crystal  symmetry  case  method  remark  result  experiment
Fe3RuTi4  I4/mmm  P = 4 GPa  DFT-r2SCAN  -  volume per atom 13.0 Å^3/atom  -
Au2AlInO4  R-3m  on the lattice of Au2AlGaO4  DFT-PBEsol  -  elastic stiffness c33 604.7 GPa; elastic stiffness c44 6.50 GPa; Poisson's ratio (Voigt–Reuss–Hill average) 0.424  -
BaCa2NP  P4/mmm  P = 4.5 GPa  TPSS  -  volume per atom 23.1 Å^3/atom  -
Ba2O5Sc2  C2/m  -  DFT-PBEsol  doubtful  orientationally averaged effective hole mass (harmonic average) 1.900 m_0  -
Ba2CuF6  I4/mmm  -  SevenNet-0 (machine-learned potential)  -  volume per atom 15.7 Å^3/atom  Ba2CuF6 (Cmce): volume = 15.09 Å³/atom (diffraction)
ordered Hf0.5Zr0.5O2  Cmmm  -  MS2  -  ΔE (vs. I41/a phase) 29.58 meV atom⁻¹  -
ordered TiIn0.5Al0.5  P4/mmm  -  AM05  -  computed E_g 0.00 eV  -
ordered Sn0.8Ge0.2Te  R-3m  -  PET-OMat-S (machine-learned potential)  -  Hill shear modulus 21.68 GPa; Hill-averaged Young's modulus 55.01 GPa; elastic stiffness c11 66.25 GPa; elastic stiffness c12 18.21 GPa; elastic stiffness c13 33.03 GPa; elastic stiffness c33 56.31 GPa  -
As3CrMoP  Cm  -  DFT-HSE06  -  E_form -0.14 eV atom⁻¹  -
Mn2ZnGa  I4/mmm  -  DFT-r2SCAN  doubtful: it includes the strain energy of another functional's geometry  E_form 0.02 eV atom⁻¹  -
Co2Mg3Sc2  C2/m  -  MACE-MPA-0 (machine-learned potential)  -  volume per atom 18.8 Å^3/atom  -
Pb4Se2SnTe3  R-3m  -  DFT-r2SCAN  -  a-axis length 4.498 Å; c-axis lattice parameter 55.05 Å; crystallographic density D_x 7.686 g/cc; mean nearest-neighbour distance 3.163 Å  -
MoN4Ti2Zr  R3m  -  DFT-PBEsol  -  E_form -1.52 eV atom⁻¹  -
C10H12N2O8S2  P-1  (001)-plane biaxial strain: +2%, cell clamped out of plane  r2SCANh  -  computed E_g 4.67 eV  -
RuSi2Ti2  P4/mbm  -  PET-OMAD-S (machine-learned potential)  -  Hill shear modulus 92.44 GPa; Hill-averaged Young's modulus 234.0 GPa; elastic stiffness c11 295.9 GPa; elastic stiffness c12 133.7 GPa; elastic stiffness c13 118.5 GPa; elastic stiffness c33 200.7 GPa  -
GaNiW6  Pm-3  +2.4% (110) biaxial strain  DFT-PBEsol  -  volume per atom 15.3 Å^3/atom  -
C2GaMo3  P63/mmc  constrained to the Nb3GaC2 lattice  DFT-PBEsol  -  N(E) within ~0.4 eV of E_F 0.700 states/eV per atom  -
B2 PdAl  Pm-3m  +1% uniaxial strain along [111]  DFT-HSE06  -  N(E) within ~0.2 eV of E_F 0.259 states/eV per atom; average electron speed at the Fermi level 12.71 10⁵ m/s; energy relative to the unstrained structure 0.871 meV atom⁻¹; uniaxial stress (tension positive) 1.797 GPa  -
Ag2MnSb2Se6  C2/m  -  vdW-DF2  -  N(E) within ~0.4 eV of E_F 0.402 states/eV per atom; electron spin polarization in an energy window around E_F 41.43 %; largest local magnetic moment (spin contribution) 4.041 μB  -
In3Ni5  Cmmm  -  DFT-PBEsol  -  θ_D from elastic constants 303.9 K  -
Co3Zn2  P4/mmm  -  DFT-r2SCAN  doubtful  magnetization M 0.94 μB/atom  -
NbPd2Pt5  I4/mmm  -  MS-PBEl  -  N(E) within ~0.2 eV of E_F 0.953 states/eV per atom  -
Au3Mg4Sn  R-3m  -  r2SCAN+D3(BJ)  -  computed E_g 0.00 eV  -
Pt3Se5Te3V  P3m1  -  r2SCAN+rVV10  -  E_form -0.47 eV atom⁻¹  -